First-principles data

compound; space group; method; RPA atomic volume [Å³ per atom]; expt.
Na2ZnCo2O5; C2/m; the RPA on the volume (on PBEsol's orbitals); 9.60; -
Li2GeO3 (lithium metagermanate); Cmc2_1; the RPA on the volume (on PBEsol's orbitals); 10.63; volume 10.66 Å³/atom (diffraction)
FrRa2SbBr2; P-3m1; the RPA on the volume (on PBEsol's orbitals); 46.49; -
francium tin sulfide (Fr4Sn2S5); Cm; the RPA on the volume (on PBEsol's orbitals); 39.44; -
copper beryllium indium sulfide (CuBeInS3); Cc; the RPA on the volume (on PBEsol's orbitals); 18.49; -
4H-ZnS; P63mc; the RPA on the volume (on PBEsol's orbitals); 19.73; volume 19.81 Å³/atom (4-layer polytype, diffraction)
potassium lithium sulfide (KLiS); P6_3/mmc; the RPA on the volume (on PBEsol's orbitals); 22.42; -
Na6Si2O7 (sodium pyrosilicate); P1; the RPA on the volume (on PBEsol's orbitals); 12.79; -
In2S3; R-3c; the RPA on the volume (on PBEsol's orbitals); 21.90; volume 21.83 Å³/atom (diffraction)
Na2Nb4O11; P1; the RPA on the volume (on PBEsol's orbitals); 12.28; Na2Nb4O11 (C2/c): volume 12.01 Å³/atom (diffraction)
lithium scandium sulfide (LiScS2); R-3m; the RPA on the volume (on PBEsol's orbitals); 17.62; -
K3Li3P2; R-3m; the RPA on the volume (on PBEsol's orbitals); 26.22; -
strontium mercury bromide (SrHgBr4); I4_1/a; the RPA on the volume (on PBEsol's orbitals); 31.59; -
rock-salt NaCl; Fm-3m; the RPA on the volume (on PBEsol's orbitals); 22.02; volume 22.19 Å³/atom (diffraction)
lithium beryllium oxide (Li6BeO4); P4_2/nmc; the RPA on the volume (on PBEsol's orbitals); 7.84; -
K2LiBO3; C2; the RPA on the volume (on PBEsol's orbitals); 13.59; volume 13.66 Å³/atom (diffraction)